Calculated properties

crystal  space group  system  theory  volume [Å³/atom]  experiment
Ag2In2Si  Cm  at 4 GPa  PET-MAD-S 1.6 (machine-learned potential)  18.5  -
CrVO4-type PVO4  Cmcm  -2.25% biaxial strain in the (001) plane  r2SCAN  10.5  unstrained PVO4 (Cmcm): volume 10.65 Å³/atom (diffraction)
TlAuS2  P63/mmc  -  PBEsol  20.5  -
SrAl2ZrO6  R32  -  PBEsol  10.2  -
LiAg3Cl4  C2/m  -1.5% biaxial strain in the (001) plane  PBE  20.8  -
InBAs2  R3m  -  PBEsol  20.4  -
Hf3W3CN5  P3m1  -  PET-OMat-S (machine-learned potential)  11.1  -
lead scandium niobate  P4/mmm  -  MACE-MPA-0 (machine-learned potential)  13.9  -
cubic cadmium(II) fluoride  -  -  PBEsol  13.0  volume 13.03 Å³/atom (diffraction)
ZrGa3  Pm-3m  -  LDA  16.3  ZrGa3 (I4/mmm): volume 17.21 Å³/atom (diffraction)
Co2Ru2GeSi3  Pm  -  SevenNet-l3i5 (machine-learned potential)  13.1  -
MnVN2  R-3m  -  MACE-MPA-0 (machine-learned potential)  8.4  -